Calculated properties

| compound | space group | case | theory | atomic volume [Å3/atom] | expt. |
|---|---|---|---|---|---|
| Ti4N3SO | Cm | +1.6% biaxial strain in the (001) plane | PBEsol | 11.7 | - |
| BaIrO3 | P6_3/mmc | - | HSE06 | 14.6 | BaIrO3 (Pm-3m): volume 13.79 Å³/atom (diffraction) |
| MoCoCu2 | P4/mmm | - | EAM (force field) | 12.6 | - |
| PbHg4SSe4 | R3m | - | PBEsol | 23.4 | - |
| InMn2Rh3 | P4/mmm | +1.6% uniaxial strain along [001] | MACE-MPA-0 (machine-learned potential) | 15.1 | - |
| MgZnSe2 | P-6m2 | - | LDA | 22.8 | - |
| Zr2TiSn2Se10 | P3m1 | - | HSE06+D3 | 25.5 | - |
| C8H6Br4 | P-1 | at 6 GPa | r2SCAN+D3(BJ) | 11.4 | C8H6Br4 (P-1) at ambient pressure: volume 14.70 Å³/atom (100 K, diffraction) |